We ran r2SCAN on S$_{2}$Ti [P$\bar{3}$m1] and found that its volume is 20.2 Å³/atom. In experiments on it, the volume is 18.96 Å³/atom (diffraction).
We ran r2SCAN on AsSSc$_{2}$ [P6$_{3}$/mmc] and found that its volume is 19.4 Å³/atom.
We ran r2SCAN on Ni$_{3}$P$_{2}$Y [C2/m] and found that its volume is 13.3 Å³/atom.
We ran r2SCAN on FeZr32Te31 [Cm] and found that its volume is 24.7 Å³/atom.
When Ga$_{2}$GeMgN$_{4}$ [I$\bar{4}$2m] is calculated with LDA, the volume is 11.2 Å³/atom.
We ran r2SCAN on Cr$_{7}$N$_{16}$Pt [Amm2] and found that its volume is 8.6 Å³/atom.
When InNbO3 [Fd-3m] is calculated with r2SCAN, the volume is 14.8 Å³/atom.
We ran r²SCAN+rVV10 on Bi$_{3}$Se$_{2}$Te$_{2}$ [C2/m] and found that its volume is 32.8 Å³/atom.